Simulation summary

crystal  symmetry  case  functional  remark  calculated electronic band gap [eV]  observed
Cd2Be3STe4  R3m  -  r2SCAN0  -  2.27  -
tetragonal BaCa4Cd  P4/mmm, No. 123  -1.5% equibiaxial strain in (001)  HSEsol  -  0.00  -
CaCl2  P-3m1  -  HSE06+D3(BJ)  -  6.77  CaCl2 (Pnnm): band gap = 10.5 eV (single crystal, XPS and quantum yield)
hexagonal In2MgP2  P63/mmc, No. 194  -  SCAN+rVV10  -  0.00  -
tetragonal HKRb2Te  P4/mmm, No. 123  uniaxial [100] strain of +3%, laterally clamped  DFT-PBEsol  -  2.31  -
trigonal Mn2O6Zr  P-31m, No. 162  under 2.5 GPa pressure  r2SCAN+rVV10  not the ground state  2.19  -
tetragonal HfS4Sr2  I4/mmm, No. 139  lattice fixed to that of Ba2HfS4  PBEsol+SOC  -  0.70  -
InAl3P3Sb  Pmm2  -3% biaxial strain in the (001) plane  hybrid DFT (HSE06)  -  1.12  -
rhombohedral AsLiSe2  R3m, No. 160  -  hybrid DFT (HSE06)  -  1.03  AsLiSe2 (Cc): band gap = 1.11 eV (powder)
HfZrS4  C2/m  -4.5% uniaxial strain along [010]  HSE06+D3(BJ)  -  1.21  -
LiTiRuBi  F-43m  on the lattice of LiTiRuSb  hybrid DFT (HSE06)  -  1.57  -
orthorhombic Au4CuSi  Cmmm, No. 65  lattice fixed to that of Au4CuGa  hybrid DFT (HSE06)  -  0.00  -
AcZn2VN4  I-42m  -  hybrid DFT (HSE06)  -  2.38  -
trigonal ordered Cd0.375Hg0.25Zn0.375S  P3m1, No. 156  under 1.5 GPa pressure  r2SCAN+SOC  -  1.02  -
rhombohedral IrRbS2  R3m, No. 160  -  evGW0@PBEsol  -  2.02  -
CO  P213  -  hybrid DFT (HSE06)  -  7.83  -
LaTi2CoIr  Cmcm  -  vdW-DF-cx  -  0.00  -
zinc blende ZnS  F-43m, No. 216  uniaxially strained by +3% along [110]  Hartree-Fock  -  10.12  unstrained ZnS (β, F-43m): band gap = 3.6 eV (0 K)
triclinic ordered Zn1.5Hg0.5WO4  P1, No. 1  -  rev-vdW-DF2  -  1.30  -
orthorhombic GeO4Sr3  Amm2, No. 38  -  GW (G₀W₀@PBE)  -  3.22  -
triclinic ClIS  P1, No. 1  -  MS2  -  1.77  -
tetragonal Ba2O6TlV  I4/m, No. 87  -  r2SCAN0+SOC  doubtful  3.66  -
monoclinic CsPbRbS4Zn2  Cm, No. 8  -  DFT (LDA)  -  1.44  -
monoclinic AZTS (Ag2ZnSnS4)  Pc, No. 7  +1.5% equibiaxial strain in (001)  hybrid DFT (HSE06)  -  1.81  -